First-principles data

Compound	Space group	Case	Method	Remark	Computed Eg [eV]	experiment
Bi2O3 (bismuth trioxide)	Pn-3m, no. 224	-	GGA-PBE	-	0.00	Bi2O3 (phase not stated): band gap = 2.8 eV (n-type electrode)
NaSbBr2Cl2	Pm	+2% biaxial strain in the (100) plane	vdW-DF-cx	-	1.65	-
O8SiZr3	P2/m, no. 10	-	SCAN	-	3.20	-
CaSnO2Se	Amm2	at 10 GPa	PBE0@PBE	-	2.21	-
Al2LaO6Ti	P-3m1, no. 164	-	GGA-PBEsol	-	0.00	-
cubic Laves phase GdNi2	-	-	DFT-LDA	-	0.00	-
CdO2Pb	P4mm, no. 99	-	HSE	-	2.48	-
MgO3Zn2	I-4m2, no. 119	-	HSE	-	3.18	MgO3Zn2 (alloy, P63mc): band gap = 3.99 eV (film, optical transmission)
Si2N2O	Cmc21	+2% uniaxial strain along [001], other dimensions held	MS2	-	5.23	-
BeNaSb	P6_3/mmc, no. 194	-2.4% isotropic strain within the (0001) plane	GW (G₀W₀@PBE)	-	1.28	-
NbS4W	-	atomically thin sheet, +2% in-plane uniaxial strain perpendicular to the shortest lattice vector, other dimensions fixed	DFT-LDA	-	0.00	-
Ge2SbAsSe5	P3m1	-	rev-vdW-DF2	-	0.17	-
natrite (soda ash)	-	-	GGA-PBEsol	-	3.76	-
BePbSeS	Pmm2	-	r²SCAN	-	0.00	-
K2O6WZr	P4/mmm, no. 123	at 6 GPa	r²SCAN	-	0.00	-
C4NbTa3	C2/m, no. 12	+1% [001] uniaxial strain	DFT-LDA	-	0.00	-
Ba2CsI2P	P-6m2, no. 187	-	PBE+D3	-	1.14	-
Sb2Se3 (antimony(III) selenide)	-	atomically thin sheet, +1% in-plane biaxial strain	GGA-PBE	-	0.71	-
HfO8Zr3	P-4m2, no. 115	+1.5% isotropic strain within the (001) plane	PW91	-	3.80	-
BaO2Sn	P4mm, no. 99	-	HSE06@PBE	-	1.37	-
alpha-stannous oxide	-	-	r2SCAN+rVV10	-	0.23	band gap = 0.7 eV
GaC2N	P2221	-	rSCAN	-	0.95	-
AgCl6Rb2Sb	Fm-3m, no. 225	-1.2% isotropic strain within the (111) plane	PBE0@PBE	-	2.89	-
CrSi6Zr2	C222, no. 21	-	r2SCAN+rVV10	-	0.00	-
In6S5Te	-	atomically thin sheet, uniaxial ε = -0.75% along the shortest lattice translation	HSE06@PBE	-	2.75	-
Ge2Lu2O5	P-3m1, no. 164	-	HSE	-	1.41	-
Mg3S2Se	Immm, no. 71	-	GGA-PBEsol	-	2.23	-
MnMoN2	P-6m2	-	MS2	not the ground state	0.00	-
Al2As2InP	I-4m2, no. 119	at 2 GPa	r²SCAN	-	1.68	-
HfN2Zr	P4/mmm, no. 123	-	HSE	-	0.00	-
AsBiSeTe2	-	atomically thin sheet	PBE0@PBE	-	1.53	-
CaO8PbW2	I-4, no. 82	at 15 GPa	HSE	-	3.46	-